monoclinic AgCNS, -1.5% biaxial strain in the (100) plane by r2SCAN meta-GGA -> length of lattice vector a 8.887 Å, unit-cell parameter b 7.972 Å, c 8.020 Å, mass per unit volume 3.891 g/cm³, mean nearest-neighbour (NN) spacing 1.527 Å, shortest Ag–X distance (X in the first shell) 2.128 Å; vs expt.: AgCNS (C2/c): a = 8.792, b = 7.998, c = 8.207 Å (293 K, X-ray diffraction, on the paper's own axes); unstrained AgCNS (C2/c): density = 3.746 g/cm³
Al2In2PAs3 [Cmm2, #35], +1.5% biaxial strain in the (001) plane by HSE06 hybrid DFT -> length of lattice vector a 8.349 Å, unit-cell parameter b 8.374 Å, c 5.749 Å, mass per unit volume 4.456 g/cm³, mean nearest-neighbour (NN) spacing 2.483 Å, shortest In–X distance (X in the first shell) 2.572 Å
Be4Cd2Se3Te3 [P3m1, #156] by HSE06 hybrid DFT -> length of lattice vector a 4.015 Å, c 20.16 Å, mass per unit volume 5.194 g/cm³, mean nearest-neighbour (NN) spacing 2.387 Å
ScGdSi [I4/mmm, #139], +3% biaxial strain in the (001) plane by DFT (PBEsol) -> length of lattice vector a 4.292 Å, c 15.24 Å, mass per unit volume 5.449 g/cm³, mean nearest-neighbour (NN) spacing 2.920 Å, shortest Gd–X distance (X in the first shell) 3.013 Å, longest Gd bond length in the first coordination shell 3.135 Å; vs expt.: unstrained ScGdSi (I4/mmm): a = 4.234, c = 15.443 Å (powder X-ray diffraction)
Rh2Pt5 [C2/m], -1% uniaxial strain along [100] by r2SCAN meta-GGA -> length of lattice vector a 8.640 Å, unit-cell parameter b 3.920 Å, c 6.206 Å, mass per unit volume 18.86 g/cm³, mean nearest-neighbour (NN) spacing 2.726 Å, shortest Pt–X distance (X in the first shell) 2.718 Å
Pb5GeO8 [P-1, #2], +2% biaxial strain in the (001) plane by r2SCAN+rVV10 -> length of lattice vector a 5.333 Å, unit-cell parameter b 5.567 Å, c 7.850 Å, mass per unit volume 9.057 g/cm³, mean nearest-neighbour (NN) spacing 2.050 Å, shortest Pb–X distance (X in the first shell) 2.109 Å
CuUKS3 [Cmcm, #63], +0.5% uniaxial strain along [001] by DFT (PBEsol) -> length of lattice vector a 3.878 Å, unit-cell parameter b 13.86 Å, c 10.16 Å, mass per unit volume 5.316 g/cm³, mean nearest-neighbour (NN) spacing 2.505 Å, shortest Cu–X distance (X in the first shell) 2.280 Å; vs expt.: CuUKS3 (Cmcm): a = 3.971 Å (single crystal, 293 K, single-crystal X-ray diffraction, on the paper's own axes)
BaCuN [C2/c] by r2SCAN meta-GGA -> length of lattice vector a 14.40 Å, unit-cell parameter b 5.571 Å, c 9.500 Å, mass per unit volume 5.763 g/cm³, mean nearest-neighbour (NN) spacing 2.168 Å, conventional unit-cell parameter β 102.9 degrees; vs expt.: a = 14.462, b = 5.57, c = 9.478 Å (on the paper's own axes)
CdCu2SiS4 [I-42m, #121] by r2SCAN meta-GGA -> length of lattice vector a 5.457 Å, c 10.25 Å, mass per unit volume 4.306 g/cm³, mean nearest-neighbour (NN) spacing 2.236 Å; vs expt.: CdCu2SiS4 (orthorhombic, Pmn21): density = 4.27 g/cm³ (X-ray density)
HoNaRb2F6 [I4/m, #87] by DFT (PBEsol) -> length of lattice vector a 6.209 Å, c 8.920 Å, mass per unit volume 4.567 g/cm³, mean nearest-neighbour (NN) spacing 2.320 Å
Ti2Si2MoC5 [P3m1, #156], P3m1 order with 25% unlike pairs by r2SCAN meta-GGA -> length of lattice vector a 3.191 Å, c 13.57 Å, mass per unit volume 4.273 g/cm³, mean nearest-neighbour (NN) spacing 1.939 Å
Mn4WNb [P-3m1, #164], +2% biaxial strain in the (0001) plane by r2SCAN meta-GGA -> length of lattice vector a 4.822 Å, c 7.625 Å, mass per unit volume 10.74 g/cm³, mean nearest-neighbour (NN) spacing 2.472 Å, shortest W–X distance (X in the first shell) 2.689 Å, longest W bond length in the first coordination shell 2.927 Å
Ga3InSb3As [R3m, #160] by r2SCAN meta-GGA -> length of lattice vector a 4.336 Å, c 42.40 Å, mass per unit volume 5.514 g/cm³, mean nearest-neighbour (NN) spacing 2.605 Å, shortest Ga–X distance (X in the first shell) 2.457 Å, longest Ga bond length in the first coordination shell 2.656 Å
Ga3Rh2Ru [P4/mmm, #123] by r2SCAN meta-GGA -> length of lattice vector a 3.009 Å, c 8.954 Å, mass per unit volume 10.57 g/cm³, mean nearest-neighbour (NN) spacing 2.581 Å
RhCoTiSi [Cmmm, #65] by r2SCAN meta-GGA -> length of lattice vector a 5.490 Å, unit-cell parameter b 6.697 Å, c 10.97 Å, mass per unit volume 7.833 g/cm³, mean nearest-neighbour (NN) spacing 2.550 Å, shortest Si–X distance (X in the first shell) 2.531 Å
LaGaN2 [P3121], -1.2% uniaxial strain along [0001] by HSE06 hybrid DFT -> length of lattice vector a 5.680 Å, c 6.442 Å, mass per unit volume 6.549 g/cm³, mean nearest-neighbour (NN) spacing 2.046 Å, shortest La–X distance (X in the first shell) 2.479 Å, longest La bond length in the first coordination shell 2.503 Å
Hg4CdZnS2Se4 [Cm, #8], +1.5% biaxial strain in the (100) plane by r2SCAN meta-GGA -> length of lattice vector a 7.217 Å, unit-cell parameter b 12.95 Å, c 7.035 Å, mass per unit volume 6.873 g/cm³, mean nearest-neighbour (NN) spacing 2.524 Å, shortest S–X distance (X in the first shell) 2.343 Å
TiAl2 [Pmmn], +0.75% biaxial strain in the (001) plane by r2SCAN meta-GGA -> length of lattice vector a 3.107 Å, unit-cell parameter b 3.795 Å, c 8.420 Å, mass per unit volume 3.406 g/cm³, mean nearest-neighbour (NN) spacing 2.796 Å, shortest Ti–X distance (X in the first shell) 2.787 Å; vs expt.: unstrained TiAl2 (I41/amd): density = 3.512 g/cm³ (X-ray density)
WMo3Zr2O16 [P1, #1], -0.5% biaxial strain in the (001) plane by r2SCAN meta-GGA -> length of lattice vector a 6.956 Å, unit-cell parameter b 6.962 Å, c 7.489 Å, mass per unit volume 5.291 g/cm³, mean nearest-neighbour (NN) spacing 1.833 Å, shortest W–X distance (X in the first shell) 1.718 Å
Tl3KI4 [Cmmm, #65] by DFT (PBEsol) -> length of lattice vector a 9.797 Å, unit-cell parameter b 13.84 Å, c 4.888 Å, mass per unit volume 5.812 g/cm³, mean nearest-neighbour (NN) spacing 3.455 Å
Ga2B2N3As [P3m1, #156] by r2SCAN+rVV10 -> length of lattice vector a 2.626 Å, c 16.98 Å, mass per unit volume 4.552 g/cm³, mean nearest-neighbour (NN) spacing 1.873 Å
Al5Co2Ru3 [R-3m, #166] by DFT (PBEsol) -> length of lattice vector a 4.131 Å, c 25.33 Å, mass per unit volume 7.399 g/cm³, mean nearest-neighbour (NN) spacing 2.510 Å
Na5HCl4 [I4/mmm, #139] by DFT (PBEsol) -> length of lattice vector a 3.913 Å, c 27.31 Å, mass per unit volume 2.047 g/cm³, mean nearest-neighbour (NN) spacing 2.655 Å
AuAgLa6O12 [C2/m, #12], -1.5% biaxial strain in the (001) plane by HSE06 hybrid DFT -> length of lattice vector a 7.797 Å, unit-cell parameter b 11.30 Å, c 7.286 Å, mass per unit volume 7.253 g/cm³, mean nearest-neighbour (NN) spacing 2.163 Å, shortest Ag–X distance (X in the first shell) 1.981 Å